| compound | symmetry | case | functional | remark | result | experiment |
|---|---|---|---|---|---|---|
| Pb$_{4}$CdSTe$_{4}$ | R$\bar{3}$m, No. 166 | ε$_{biax}$ = +1.6% in the (0001) plane | DD-r²SCANH | - | computed direct band gap 1.093 eV | - |
| RbCa$_{2}$Cl$_{5}$ | Immm, No. 71 | - | DD-r²SCANH+SOC | - | computed direct band gap 8.070 eV | - |
| CdGeN2 | I-4m2 | - | r2SCAN meta-GGA | doubtful: the gap is so narrow that the bands may be crossed or inverted | computed direct band gap 1.160 eV | - |
| Mg3ZnO4 | C2/m | -0.75% biaxial strain in the (100) plane | HSEsol | - | computed direct band gap 5.610 eV | - |
| Bi$_{2}$O$_{2}$Se | I4/mmm, No. 139 | [100] axis strained by +1%, remaining dimensions unchanged | HSE06 hybrid DFT | - | computed direct band gap 1.980 eV | - |
| ordered Cd$_{0.4}$Zn$_{0.6}$O | I$\bar{4}$m2, No. 119 | - | r²SCAN+rVV10 | - | computed direct band gap 0.422 eV | Cd0.4Zn0.6O (alloy, wurtzite, P63mc): optical gap = 2.95 eV (direct, electrodeposited polycrystalline film, optical transmission) |
| Zn$_{3}$SnTe$_{4}$ | I$\bar{4}$2m, No. 121 | - | mBEEF | - | computed direct band gap 1.437 eV | - |
| hexagonal CdTe | - | under uniaxial strain of -1% in the [0001] direction | DFT (PBEsol) | - | computed direct band gap 0.723 eV | CdTe (P63mc): band gap = 1.47 eV (film, UV-Vis absorption) |
| BaCaBeSb2 | Cmc21 | - | MGGAC | - | computed direct band gap 0.943 eV | - |
| NaMgSb | F$\bar{4}$3m, No. 216 | - | CAM-B3LYP | - | computed direct band gap 4.259 eV | - |
| In3Ga5P2As6 | R3m | +3.6% shear strain between [1-100] and [0001] | HSE06 hybrid DFT | - | computed direct band gap 0.633 eV; E$_{strained}$ − E$_{unstrained}$ 3.386 meV per atom; tangential stress 1.228 GPa | - |
| zinc-blende AlN | - | sheared by +3.38% between the [110] and [001] axes | vdW-DF-cx | - | computed direct band gap 4.045 eV | AlN (F-43m): smallest direct gap = 5.93 eV (film, spectroscopic ellipsometry) |